Computed values

Crystal  Symmetry  Functional  Remark  Result  measured
ThHfBr2Cl6  C2  r2SCAN+rVV10  -  ΔE_f -2.15 eV atom⁻¹  -
NbSiS₂Br₆  No. 2  r2SCAN+rVV10  -  total magnetic moment per atom 0.00 μB/atom  -
ordered KTa₀.₇₅Nb₀.₂₅O₃  No. 229  r²SCAN  -  ΔE_f -2.89 eV atom⁻¹  -
MnB₂O₄  No. 40  r2SCAN+U  -  largest atomic magnetic moment 4.27 Bohr magnetons; spontaneous magnetization 0.00 T; energy advantage of parallel spin alignment over the best alternative arrangement -7 meV per magnetic atom  -
copper rhenium oxide CuReO₄  No. 82  r²SCAN  -  cell volume per atom 22.7 Å³/atom  -
WOCl3  Imm2  r2SCAN+rVV10  -  total magnetic moment per atom 0.00 μB/atom  -
Cu(NO3)2  C2/c  constrained RPA (on PBEsol's bands without spin)  -  Hubbard parameter U of the frontier d bands in the constrained random-phase approximation 3.9 eV; U/W for the frontier d manifold in the constrained random-phase approximation 2.94; ratio (cost of electron transfer between two ions)/(orbital broadening by hopping) 3.13  -
gadolinium nickel boride GdNi₂B₂  No. 15  r²SCAN  -  ρ_calc 8.07 g/cm3; E_hull (compound itself excluded from the hull) -34 meV atom⁻¹; cohesive energy per atom 5.69 eV atom⁻¹; D(E_F) 0.43 per eV per atom  -
Sb₂PoO₂  No. 12  r2SCAN+rVV10  -  cell volume per atom 20.0 Å³/atom  -
rhodium iridium sulfide RhIr₃S₆  No. 146  r²SCAN  -  ΔE_f -0.54 eV atom⁻¹  -
intermetallic Y₁₂Ru₂Cu₂Ag₃  No. 71  r²SCAN  -  cell volume per atom 25.7 Å³/atom  -
ZnTe  P42/mnm  HSEsol  -  ΔE_f -0.52 eV atom⁻¹  ZnTe (F-43m): formation enthalpy = -119.2 kJ/mol (experimental value from handbooks)
calcium aluminum silicide CaAlSi  No. 12  GGA-PBEsol  -  ΔE_f -0.36 eV atom⁻¹  -
YbMnB4  P6/mmm  r²SCAN  -  bulk modulus 174 GPa  -
intermetallic CaHgSn  No. 186  GGA-PBE  -  total magnetic moment per atom 0.00 μB/atom  -
ordered MoSe₀.₅S₁.₅  No. 11  r2SCAN+rVV10  -  calculated energy band gap 0.93 eV  MoSe0.5S1.5 (alloy, P63/mmc): optical gap = 1.79 eV (1 layer, photoluminescence)
LiScGeO₄  No. 74  GGA-PBE  -  cell volume per atom 10.8 Å³/atom  -
thorium vanadium oxide ThVO₄  No. 129  r2SCAN+U  -  cell volume per atom 13.3 Å³/atom  -
Ac2HfSeS4  Pmc21  r2SCAN+rVV10  -  ρ_calc 7.11 g/cm3; cohesive energy per atom 5.94 eV atom⁻¹  -
HoAuSn  F-43m  HSE  4f levels left out  calculated energy band gap 0.20 eV  -
In₂AlHTe₃S  No. 8  r²SCAN  -  total magnetic moment per atom 0.00 μB/atom  -
KB5C  I4/mmm  r²SCAN  -  ρ_calc 2.49 g/cm3; cohesive energy per atom 5.82 eV atom⁻¹  -
SCl₄  No. 2  r2SCAN+D4  -  ρ_calc 1.99 g/cm3  -
potassium sodium chromium oxide K₂NaCrO₄  No. 82  r2SCAN+U  -  cell volume per atom 16.3 Å³/atom  -